Comparing methods with experiment: volume

Ba3P3O10Cl (Pca21): measured: 16.64 Å³/atom (293 K, diffraction) | calculated: PBE 17.32 Å³/atom; LDA 15.65 Å³/atom; r²SCAN 16.71 Å³/atom; rev-vdW-DF2 16.6 Å³/atom; AM05 16.79 Å³/atom; PBEsol 16.4 Å³/atom; HSE06 16.9 Å³/atom; B3LYP 17.48 Å³/atom
C6H7N3O3 (P21/c): measured: 8.66 Å³/atom (120 K, diffraction); 9.12 Å³/atom (100 K, diffraction); 9.46 Å³/atom (173 K, diffraction) | calculated: r2SCAN+D3(BJ) 8.832 Å³/atom; PET-OMat-S+D3(BJ) (machine-learned potential) 9.304 Å³/atom; rVV10 8.949 Å³/atom
C7H13ClN2O (P-1): measured: 9.50 Å³/atom (diffraction) | calculated: r2SCAN+rVV10 8.88 Å³/atom
LiSbO3 (Pnna): measured: 10.78 Å³/atom (diffraction) | calculated: the RPA on the volume (on r2SCAN's orbitals) 10.76 Å³/atom; PBE 11.31 Å³/atom; r2SCAN+rVV10 10.71 Å³/atom; AFQMC on the volume (with the RPA's size correction) 10.81 Å³/atom; r²SCAN 10.83 Å³/atom; HSE06 10.8 Å³/atom